Experiment gives WO3 (P21/c) a smallest direct gap of 3.5 eV (direct optical gap, photoelectrochemical).
Q: What does HSE06@PBE give for tungsten oxide (WO3) [P1, No. 1]?
A: The calculated minimum direct band gap is 4.511 eV.

Q: What does r²SCAN give for scandium gallium nitride (ScGaN2) [P3m1, No. 156]?
A: The calculated minimum direct band gap is 2.687 eV.

Task: estimate the PBE+D3(BJ) result for Al2AsSb [R3m].
Answer: calculated minimum direct band gap 0.406 eV

In the lab, SiO2 (P42/mnm) shows an optical gap of 8.75 eV (single crystal, 290 K, optical absorption threshold).
Q: What does PBE give for alpha-quartz SiO2 [P3221, No. 154]?
A: The calculated minimum direct band gap is 5.898 eV.

Task: estimate the r²SCAN result for scandium indium nitride (Sc3InN4) [C2/m, No. 12].
Answer: calculated minimum direct band gap 1.787 eV

Task: estimate the r2SCAN+rVV10 result for rhombohedral GeTe.
Answer: calculated minimum direct band gap 0.738 eV

Experimentally, S1 Sb2 Se2 (alloy, Pnma) has a band gap of 1.25 eV (nanostructure, optical absorption).
Task: estimate the revPBE+D3(BJ) result for S1 Sb2 Se2 [P3m1, No. 156] (3 GPa).
Answer: calculated minimum direct band gap 0.317 eV

Task: estimate the PBE result for potassium sodium lithium sulfide (K3NaLi4S4) [P-43m, No. 215].
Answer: calculated minimum direct band gap 2.734 eV

Task: estimate the RPBE+D3 result for Ga4TeSe2S [P3m1] (-1.2% biaxial strain in the (0001) plane).
Answer: calculated minimum direct band gap 0.711 eV

Q: What does LDA give for C4 Si3 Sn1 [Amm2, No. 38] (+1.6% axial strain in the [100] direction)?
A: The calculated minimum direct band gap is 1.355 eV.

Task: estimate the r2SCAN+rVV10 result for calcium zinc oxide (CaZnO2) [R3m, No. 160].
Answer: calculated minimum direct band gap 1.993 eV

Experimentally, Si (Cmcm) has a smallest direct gap of 1.39 eV (powder, optical absorption edge).
Task: estimate the r²SCAN result for open-framework Si (Si24) [Cmcm].
Answer: calculated minimum direct band gap 0.780 eV

Task: estimate the GW (G0W0 from LDA) result for potassium niobium oxide (KNbO3) [P4mm, No. 99].
Answer: calculated minimum direct band gap 3.805 eV

Task: estimate the HSE06@PBE result for GaAlAsSb [P3m1] (+2% biaxial strain in the (0001) plane).
Answer: calculated minimum direct band gap 0.666 eV

Task: estimate the GW (G0W0 from PBE) result for Al3 As1 P2 [P3m1, No. 156].
Answer: calculated minimum direct band gap 3.159 eV

Q: What does optB88-vdW give for tin platinum sulfide (SnPtS4) [C2/m, No. 12] (+1.5% (001) biaxial strain)?
A: The calculated minimum direct band gap is 1.101 eV.

Task: estimate the LAK result for a sheet of HfTiAs2Br2.
Answer: calculated minimum direct band gap 1.653 eV

Q: What does LDA give for scandium indium nitride (Sc3In2N5) [I4/mmm, No. 139]?
A: The calculated minimum direct band gap is 0.410 eV.

Q: What does PBE+D3(BJ) give for 3R-MoS2 (+3.6% axial strain in the [11-20] direction)?
A: The calculated minimum direct band gap is 1.606 eV.

Q: What does GW (G0W0 from PBE) give for lithium scandium sulfide (LiScS2) [R-3m, No. 166]?
A: The calculated minimum direct band gap is 4.213 eV.

Task: estimate the HSEsol result for silver tin lead iodide (Ag2SnPbI6) [P4/m, No. 83].
Answer: calculated minimum direct band gap 1.450 eV

When unstrained InN (P63mc) is measured, the band gap is 0.7 eV (300 K, direct).
Q: What does HSEsol give for indium nitride (InN) (+3% biaxial strain in (0001), no Poisson relaxation) (remark: doubtful: the step to a band edge, which was taken from another method's bands, may not hold here)?
A: The calculated minimum direct band gap is 0.375 eV.

Q: What does HSE06 give for lithium indium oxide (LiInO2) [P41212, No. 92]?
A: The calculated minimum direct band gap is 3.266 eV.

Task: estimate the PBE result for monoclinic AlNbO4 [C2/m, No. 12] (-3% (001) biaxial strain).
Answer: calculated minimum direct band gap 3.835 eV

Task: estimate the HSE06@PBE result for cesium zinc bromide (Cs3ZnBr5) [I4/mcm, No. 140].
Answer: calculated minimum direct band gap 4.937 eV

Q: What does HSE06@PBE give for Ge4 N4 O1 S1 [Cm, No. 8] (-2% axial strain in the [010] direction)?
A: The calculated minimum direct band gap is 4.223 eV.

Q: What does HSE06@PBE give for As1 Li2 Nb1 O6 [R-3, No. 148]?
A: The calculated minimum direct band gap is 4.558 eV.

Task: estimate the LAK result for Al1 As3 In4 P2 [C2, No. 5].
Answer: calculated minimum direct band gap 1.448 eV

Q: What does HSE06@PBE give for Al4Te2SeS [P3m1]?
A: The calculated minimum direct band gap is 1.957 eV.

Q: What does PBE give for Br1 F1 Na2 [Pmmn, No. 59] (-0.8% (100) biaxial strain)?
A: The calculated minimum direct band gap is 3.350 eV.

Task: estimate the PBE result for lithium niobium oxide (Li7NbO6) [R3, No. 146].
Answer: calculated minimum direct band gap 4.024 eV

Experiment gives KBr (Fm-3m) a band gap of 7.4 eV.
Task: estimate the r²SCAN result for rocksalt KBr.
Answer: calculated minimum direct band gap 5.068 eV